Computed values

* zinc-blende CdS [F-43m], +1% uniaxial strain along [110]: optB88-vdW atomic volume 27 A^3/atom; vs measured: unstrained CdS (F-43m): volume = 24.81 Å³/atom (diffraction)